First-principles data

BaLuP2O8 (space group P-3m1), +1% biaxial strain in the (0001) plane | BEEF-vdW | volume 16.5 Å³/atom
NaBiAg2Cl6 (space group R3), at 6 GPa | r²SCAN | volume 22.1 Å³/atom
Ba1 Ca2 N1 P1 (space group P4/mmm), pressurized to 1.5 GPa | GGA-PBEsol | volume 23.4 Å³/atom
Cs2MnF4 (cesium tetrafluoromanganate(II)) (space group I4/mmm) | HISS (remark: not the ground state) | volume 19.8 Å³/atom
wurtzite zinc sulfide | PET-OMat-S (machine-learned potential) | volume 20.2 Å³/atom; vs measured: volume 19.81 Å³/atom (diffraction)
S1 Se3 Sn1 Zr1 (space group Cm) | HSE06+D3(BJ) | volume 23.9 Å³/atom
ordered LaP0.2As0.8 (space group Immm) | r²SCAN | volume 29.4 Å³/atom
C3 Nb2 Ru2 (space group C2/m), (010)-plane biaxial strain: +2% | r²SCAN | volume 12.2 Å³/atom